| compound | space group | case | theory | remark | average volume per atom [Å³/atom] | observed |
|---|---|---|---|---|---|---|
| tetragonal Zn2Sc2AsSbO2 | #99 | - | r²SCAN+rVV10 | - | 16.4 | - |
| rhombohedral KBr2Cl | #166 | - | PET-OMAD-S (machine-learned potential) | - | 44.5 | - |
| tetragonal Pt2YBa | #123 | - | PET-MAD-S 1.6 (machine-learned potential) | - | 24.6 | - |
| trigonal AlIn3AsSb3 | #156 | - | GGA-PBEsol | - | 31.6 | - |
| hcp Ti | - | +1% (10-10) biaxial strain | GGA-PBEsol | - | 16.9 | unstrained Ti (P63/mmc): volume = 17.64 Å³/atom (diffraction) |
| Hg2Zn3S2Se3 | R3m | - | PET-OMAD-S (machine-learned potential) | - | 23.5 | - |
| rhombohedral AlGaNP | #160 | at 4 gigapascals | TPSS | - | 15.2 | - |
| SrMgAl3 | I-4m2 | - | SevenNet-0 (machine-learned potential) | - | 23.8 | - |
| AuSbO2 | P21/m | - | r²SCAN | - | 16.3 | - |
| tetragonal Ga4InAgS4Se4 | #111 | - | PET-OMat-S (machine-learned potential) | - | 25.0 | - |
| tetragonal OsNaCsO4 | #82 | - | AM05 | - | 24.1 | - |
| tetragonal Pd5FeV2 | #139 | - | HSEsol | doubtful: the run may have ended in a false, metastable or unconverged electronic or spin state | 13.7 | - |
| tetragonal Zn4MgO5 | #139 | - | GGA-PBEsol | - | 9.6 | - |
| TaWB | Cmcm | - | optB86b-vdW | - | 12.8 | - |
| orthorhombic Cu2CaO4 | #53 | - | r²SCAN | - | 12.2 | - |
| tetragonal Ag2BaSiSe4 | #121 | +1% (001) biaxial strain | r²SCAN | - | 26.5 | - |
| tetragonal Al2GaCo3 | #123 | - | HSEsol | - | 10.9 | - |
| orthorhombic PdIrLa2 | #38 | - | r²SCAN | - | 24.6 | - |
| hexagonal Sn2Al3RhZr3 | #189 | - | PET-OMat-S (machine-learned potential) | - | 19.6 | - |
| hexagonal CaO | #194 | - | DFT-LDA | - | 15.6 | CaO (Fm-3m): volume = 13.94 Å³/atom (298 K, diffraction) |
| Hf3Au2 | I4/mmm | - | PET-OMAD-S (machine-learned potential) | - | 19.5 | - |
| monoclinic W2NbCN2 | #8 | - | GGA-PBEsol | - | 10.3 | - |
| tetragonal PbIn4S3 | #139 | - | N12 | - | 24.0 | - |
| LaHf2Ni | P4/mmm | - | HSE | - | 21.7 | - |
| trigonal Mo3TiSe2Te6 | #156 | - | rVV10 | - | 25.6 | - |
| tetragonal ZnPt4Mg3 | #139 | - | HSE12s | - | 15.1 | - |
| triclinic Cd5STe3Se | #1 | - | r²SCAN | - | 31.7 | - |
| tetragonal Al2ZnCuAu2Ti2 | #115 | - | HSE | - | 15.5 | - |
| triclinic SnGe7Si4 | #1 | - | GGA-PBEsol | - | 22.6 | - |
| hexagonal Ir3YB2 | #191 | - | r²SCAN-L | - | 13.6 | Ir3YB2 (C2/m): volume = 13.18 Å³/atom (diffraction) |
| Mg3HgTe4 | P-43m | +1.5% uniaxial strain along [001] | PET-OMat-S (machine-learned potential) | - | 35.2 | - |
| hexagonal Hf2GeN | #194 | - | HSE12s | - | 15.2 | - |